Compound	Symmetry	System	Theory	Remark	Result	observed
Ruddlesden-Popper Ba2ZrO4	I4/mmm	-	EV93	-	orientationally averaged electronic relative permittivity εr,∞ 4.347; orientationally averaged refractive index in the long-wavelength limit 2.085; birefringence Δn (ne − no) 0.036	-
Sb6O8S	R-3	-	DFT-PBEsol	-	orientationally averaged electronic relative permittivity εr,∞ 7.458; orientationally averaged refractive index in the long-wavelength limit 2.731	-
orthorhombic yttrium indate	-	under 3 GPa pressure	DFT-PBEsol	-	orientationally averaged electronic relative permittivity εr,∞ 4.641; orientationally averaged refractive index in the long-wavelength limit 2.154	-
Na2YScSe3S	Pm	-	DFT-PBEsol	-	orientationally averaged electronic relative permittivity εr,∞ 6.552; orientationally averaged refractive index in the long-wavelength limit 2.560	-
Sr2CdB2O6	C2/m	-	DFT-PBEsol	-	orientationally averaged electronic relative permittivity εr,∞ 3.477; orientationally averaged refractive index in the long-wavelength limit 1.865	-
HgGa2S2Se2	C2	under 1 GPa pressure	DFT-PBEsol	doubtful	orientationally averaged electronic relative permittivity εr,∞ 8.039; orientationally averaged refractive index in the long-wavelength limit 2.835	-
InGa2P3	Cmc2_1	-	DFT-PBEsol	doubtful	orientationally averaged electronic relative permittivity εr,∞ 10.63; orientationally averaged refractive index in the long-wavelength limit 3.261	-
Sr3VBiO8	R3m	-	PBEsol+U	-	orientationally averaged electronic relative permittivity εr,∞ 4.151; orientationally averaged refractive index in the long-wavelength limit 2.037; birefringence Δn (ne − no) -0.046	-
Sc2B2AlN5	R3m	-	EV93	-	orientationally averaged electronic relative permittivity εr,∞ 9.616; orientationally averaged refractive index in the long-wavelength limit 3.101	-
silicon(IV) oxide	P6_322	+1.12% [11-20]/[1-100] shear strain	DFT-PBEsol	doubtful: the cells may differ in a second way, such as a distortion that only some of them made, so their differences needn't come from the stated change	orientationally averaged electronic relative permittivity εr,∞ 2.178	unstrained SiO2 (phase not stated): electronic permittivity = 2.37
RbK2Cu3AsP	R3m	-	r²SCAN+D4	-	orientationally averaged electronic relative permittivity εr,∞ 6.896; orientationally averaged refractive index in the long-wavelength limit 2.626	-
RbLiTeO4	I-4	-	EV93	-	orientationally averaged electronic relative permittivity εr,∞ 2.500; orientationally averaged refractive index in the long-wavelength limit 1.581; birefringence Δn (ne − no) 0.018	-
Zn3S2Te	I-4m2	-	DFT-PBEsol	doubtful	orientationally averaged electronic relative permittivity εr,∞ 7.281; orientationally averaged refractive index in the long-wavelength limit 2.698	-
CsBa2O6I	R3	-	DFT-PBEsol	-	orientationally averaged electronic relative permittivity εr,∞ 3.376; orientationally averaged refractive index in the long-wavelength limit 1.837; birefringence Δn (ne − no) -0.049	-
3R-copper aluminum dioxide	-	ε_[11-20] = +1.6%, uniaxial	DFT (LDA)	-	orientationally averaged electronic relative permittivity εr,∞ 5.665; orientationally averaged refractive index in the long-wavelength limit 2.380	unstrained CuAlO2 (R-3m): electronic permittivity = 5.1 (single crystal, in the basal plane, fit to refractive-index dispersion from interference fringes)
Be3HgS2Se2	Fmm2	-	DFT-PBEsol	-	orientationally averaged electronic relative permittivity εr,∞ 7.036; orientationally averaged refractive index in the long-wavelength limit 2.653	-
K3Ag3AsP	R3m	-	DFT-r2SCAN	-	orientationally averaged electronic relative permittivity εr,∞ 7.013; orientationally averaged refractive index in the long-wavelength limit 2.648	-
KNaZrCl6	I-4	-	DFT-PBEsol	-	orientationally averaged electronic relative permittivity εr,∞ 3.076; orientationally averaged refractive index in the long-wavelength limit 1.754; birefringence Δn (ne − no) -0.003	-
zinc telluride	P4_2/mnm	-	DFT-PBEsol	-	orientationally averaged electronic relative permittivity εr,∞ 8.344; orientationally averaged refractive index in the long-wavelength limit 2.889	ZnTe (F-43m): refractive index = 3.1 (single crystal, at 590 nm); ZnTe (cubic, F-43m): electronic permittivity = 7.3 (300 K)
LiTlBr2	Cmcm	-	DFT-r2SCAN	-	orientationally averaged electronic relative permittivity εr,∞ 3.747; orientationally averaged refractive index in the long-wavelength limit 1.936	-
MgCdZnS3	Imm2	-	DFT-r2SCAN	-	orientationally averaged electronic relative permittivity εr,∞ 4.823; orientationally averaged refractive index in the long-wavelength limit 2.196	-
CsRbNa4Cu2S4	Cmmm	-	r²SCAN+D4	-	orientationally averaged electronic relative permittivity εr,∞ 3.448; orientationally averaged refractive index in the long-wavelength limit 1.857	-
yttrium selenide fluoride	C2/m	-	DFT-PBEsol	-	orientationally averaged electronic relative permittivity εr,∞ 5.801; orientationally averaged refractive index in the long-wavelength limit 2.409	-
InGaV2O8	C2/m	-	r²SCAN+D3(BJ)-ATM	-	orientationally averaged electronic relative permittivity εr,∞ 4.020; orientationally averaged refractive index in the long-wavelength limit 2.005	-
zinc-blende magnesium telluride	-	-	DFT-PBEsol	-	orientationally averaged electronic relative permittivity εr,∞ 5.583; average lattice thermal conductivity at 300 K 10.85 W/mK; κl,avg (300 K, no isotope scattering) 11.19 W/mK; orientationally averaged refractive index in the long-wavelength limit 2.363; birefringence Δn (ne − no) 0.000	-